Computed values

At the RPA@r²SCAN level, Ti2Ni [I4/mmm] shows a heat of formation of -0.3 eV per atom. In the lab, Ti2Ni (Fd-3m) shows a formation enthalpy of -75.8 kJ/mol (give or take 0.018, by solution calorimetry).
At the WC level, PtTi3 [No. 223] shows a near-Fermi-level density of states (DOS, window half-width ≈ 0.4 eV) of 1.262 states/eV per atom.